| crystal | space group | system | functional | remark | result | experimental value |
|---|---|---|---|---|---|---|
| pyrite-type PtSb2 | Pa-3 | - | PET-MAD-S 1.6 (machine-learned potential) | - | V/N 23 Å³ per atom | volume 22.28 Å³/atom (diffraction) |
| tetragonal Pb2TaSnO6 | P4/mmm | - | DFT (LDA) | - | computed Eg 0.0 eV | - |
| Tl | P63/mmc | - | WC | - | average DOS within approximately ±0.2 eV of the Fermi level 0.442 states/eV per atom | - |
| alpha-tin | Fd-3m | uniaxial [111] strain of +1.5% | GFN1-xTB (tight binding) | - | V/N 35 Å³ per atom | unstrained Sn (Fd-3m): volume 34.19 Å³/atom (diffraction) |
| tetragonal Co3Pt2Ni3 | P-4m2 | biaxial ε∥ = -0.8%, (001) plane | rSCAN | - | computed Eg 0.0 eV | - |
| rhombohedral HfTiC2 | R-3m | - | SevenNet-0 (machine-learned potential) | - | V/N 11 Å³ per atom | - |
| trigonal Pt2Pd3Ge2Sn3 | P3m1 | under 4 GPa | DFT (r2SCAN) | - | average DOS within approximately ±0.2 eV of the Fermi level 0.438 states/eV per atom | - |
| weberite-type Y3TaO7 | C2221 | - | DFT-PBE | - | directionally averaged hole effective mass (harmonic mean) 1.881 m0 | - |
| tetragonal LiNaO | P4/nmm | -2.4% biaxial strain parallel to (001), zero out-of-plane strain | PBE+D3(BJ) | - | computed lowest direct band-gap energy E_dir 3.850 eV | - |
| rock-salt indium nitride | Fm-3m | - | PET-MAD-S 1.6 (machine-learned potential) | - | V/N 13 Å³ per atom | InN (P63mc): volume 15.39 Å³/atom (diffraction) |
| tetragonal calcium hydride bromide (CaHBr) | P4/nmm | +2% biaxial strain parallel to (001), zero out-of-plane strain | hybrid DFT (HSE06) | - | computed lowest direct band-gap energy E_dir 5.041 eV | - |
| HfZr2CN2 | I4mm | +2.4% biaxial strain in the (001) plane, other dimensions held | DFT (r2SCAN) | - | average DOS within approximately ±0.2 eV of the Fermi level 0.272 states/eV per atom | - |
| tetragonal HfZr2NbO8 | P-4m2 | biaxial ε∥ = -1.5%, (110) plane | PET-OMat-S (machine-learned potential) | - | strain energy 5.833 meV per atom; mean in-plane stress σ∥ (positive = tensile) -5.743 GPa | - |
| rhombohedral LaBiCr2O6 | R3 | under 5 GPa | LDA+U | - | conduction-band effective mass 0.43 m0 | - |
| cubic Hf4CoIr3Sb4 | P-43m | - | MACE-MPA-0 (machine-learned potential) | without LO-TO splitting | highest optical phonon frequency at Γ 224 cm^-1 | - |
| CoPtPdNi | Pmmm | - | optB86b-vdW | - | computed Eg 0.0 eV | - |
| monoclinic In3B4N7 | Cm | under 2 GPa | r2SCAN+rVV10 | - | a-axis lattice constant 7.780 Å; b 6.148 Å; length of lattice vector c 7.745 Å; crystallographic density Dx 5.005 g/cc; average nearest-neighbor distance 1.570 Å; mean distance between the indium site and the 3 closest atoms 1.977 Å | - |
| monoclinic PbSiGe2 | Cm | lattice parameters set to SnSiGe2 values | DFT-PBE | - | average nearest-neighbor distance 2.474 Å; mean distance between the lead site and the 4 closest atoms 2.675 Å | - |
| CdZn5O6 | Cm | +2.4% biaxial strain in the (100) plane | AM05 | - | computed lowest direct band-gap energy E_dir 0.379 eV | - |
| MnCdC2O6 | R-3 | on the lattice of MnFeC2O6 | PET-OMat-S (machine-learned potential) | - | Voigt–Reuss–Hill shear modulus 44.64 GPa; Young's modulus E in the Hill approximation 121.0 GPa; elastic constant C11 243.8 GPa; elastic constant C12 124.4 GPa; elastic constant C13 111.3 GPa; elastic constant C33 140.4 GPa | - |
| monoclinic ZrNb2N3 | C2/m | - | DFT (r2SCAN) | - | computed Eg 0.0 eV | - |
| rhombohedral aluminum selenide (Al2Se3) | R3 | biaxial ε∥ = +0.75%, (0001) plane | GLLB-SC | - | computed Eg 2.6 eV | unstrained Al2Se3 (α): band gap 3.1 eV |
| trigonal W2MoCrN4 | P-3m1 | uniaxial [11-20] strain of +0.75% | DFT-PBEsol | doubtful | mean strain normal to the load axis -0.168 % | - |
| Ca2BiH | P-6m2 | at 6 GPa | LAK | - | V/N 31 Å³ per atom | - |
| monoclinic Li5NbO5 | C2/m | - | PET-OMAD-S+D3(BJ) (machine-learned potential) | - | V/N 9 Å³ per atom | - |
| tetragonal Al3As2Sb | I-4m2 | - | DFT-PBE | - | aggregate shear-wave velocity VS 3.091 km/s; Debye temperature from elastic constants 345.8 K | - |
| 33R-silicon carbide | - | uniaxial [1-100] strain of +1% | DFT-PBE | - | length of lattice vector c 83.47 Å; crystallographic density Dx 3.148 g/cc; average nearest-neighbor distance 1.898 Å; shortest C–neighbor distance in the first coordination shell 1.897 Å; largest C–ligand distance in the first coordination shell 1.907 Å; mean strain normal to the load axis -0.139 % | unstrained SiC (33R, R3m): a = 3.073, c = 82.96 Å; unstrained SiC (6H, 15R and 3C mixture): density 3.22 g/cm³ (ceramic, hot-pressed, mixed polytypes) |
| InSbSeTe2 | - | two-dimensional structure | PBE+rVV10L | doubtful | EA 4.4 eV | - |
| rhombohedral CsRbPtCl3Br3 | R3m | - | DFT (r2SCAN) | - | V/N 32 Å³ per atom | - |
| hexagonal Ni4GeSi | P-6m2 | - | DFT-PBE | - | V/N 11 Å³ per atom | - |
| tetragonal CrMoN2 | P4/mmm | - | SevenNet-l3i5 (machine-learned potential) | - | formation energy -0.3 eV per atom | - |
| orthorhombic PZT 50/50 (Pb2ZrTiO6) | Amm2 | +2.25% biaxial strain parallel to (001), zero out-of-plane strain | DFT-PBEsol | - | average nearest-neighbor distance 2.048 Å; shortest Pb–neighbor distance in the first coordination shell 2.421 Å; largest Pb–ligand distance in the first coordination shell 3.075 Å | - |